Calculated properties

formula	space group	case	experimental value	functional	remark	result
CoCu2O2S2Sr2	I4/mmm	(105) slab	-	band alignment (HSE06, as a correction to r2SCAN+rVV10)	about 0.5 eV more on a face of like energy	ΔE_c relative to InP (HSE06, most stable surface) 2.32 eV
Ga7Ni3	Im-3m	(110) slab, no spin	-	r2SCAN	-	WF 4.39 eV
O4Rb2U	I4/mmm	-	-	r2SCAN	-	density ρ 5.92 g/cm³; formation energy ΔE_cp relative to the most competing phases -90 meV atom⁻¹; atomisation energy per atom 5.46 eV per atom
Al2O6Sr3	R3c	-	Al2O6Sr3 (Pa-3): band gap = 6.3 eV	HSE06	-	calculated E_g 5.15 eV
AgO8Ta3	Ibam	-	-	r2SCAN	-	heat of formation -2.73 eV per atom
Cd2DyPd	Cmcm	-	-	r2SCAN	-	heat of formation -0.60 eV per atom
Y2OS2	P21/c	-	volume = 19.20 Å³/atom (293 K, diffraction)	r2SCAN	-	mean atomic volume 19.3 Å³ per atom
Al4Ge2Mn13O28Sb2	C2/m	-	-	r2SCAN+U	-	heat of formation -2.29 eV per atom
scheelite-type GeHfO4	-	(001) slab	-	the study of adsorption in HSE06 (starting from r2SCAN's structures)	-	HSE06 adsorption energy of H2O -0.83 eV; HSE06 adsorption energy of NH3 -0.92 eV; HSE06 adsorption energy difference (H2O minus NH3) 0.09 eV
CrO6SbTh	P-31c	-	-	r2SCAN+U	-	incompressibility 182 GPa
Ag2CdSe2SnTe2	C2	neutral vacant Ag site	-	r2SCAN+rVV10	-	net moment change per monovacancy (ΔM_vac) 0.00 μ_B
Co4GaTi3	R-3m	-	-	PBEsol	-	modulus of rigidity (G) 89 GPa; Young's modulus E 230 GPa
Mo11RuSi24	P1	-	-	HSE06	-	calculated E_g 0.33 eV
MoZn5	Immm	(100) surface	-	r2SCAN	-	WF 4.39 eV
CdGa4Sb4Se	R3m	-	-	the study of doping limits (r2SCAN+rVV10, against HSE06's band edges)	-	n-type doping limit (E_CBM − E_F) -0.042 eV; p-type Fermi-level pinning energy above the valence-band maximum -0.46 eV
AlB4CrMn2	Pmmm	no spin	-	r2SCAN	-	incompressibility 269 GPa
NbAs	I41md	(114) surface	-	PBEsol	-	E_surf 2.26 J/m2
Al3SiSr	I4mm	(110) slab	-	r2SCAN	-	WF 3.60 eV
O4TiZn2	P4_322	interstitial Fe atom	-	r2SCAN, against HSE06's band edges	-	ionisation energy of the defect's deepest level with respect to the closer band edge 1.52 eV
AsO4V	Pbcn	-	-	r2SCAN+rVV10	-	density ρ 4.23 g/cm³; formation energy ΔE_cp relative to the most competing phases 132 meV atom⁻¹; atomisation energy per atom 5.10 eV per atom
Al8Cd7MgSb8Te8	P1	-	-	HSEsol	-	calculated band gap with SOC 1.62 eV; density ρ 5.06 g/cm³; formation energy ΔE_cp relative to the most competing phases 20 meV atom⁻¹
Ba3Sc2O6	I4/mmm	-	-	HSE06	-	calculated direct band gap 3.42 eV; calculated band gap with SOC 3.42 eV
CoSn-type PtTl	-	(10-12) slab	-	r2SCAN	-	WF 4.22 eV
InS2	C2/m	-	-	the RPA on parting layers (on PBEsol's orbitals, with r2SCAN+rVV10's spacing and relaxation)	-	RPA exfoliation energy 15.2 meV Å⁻²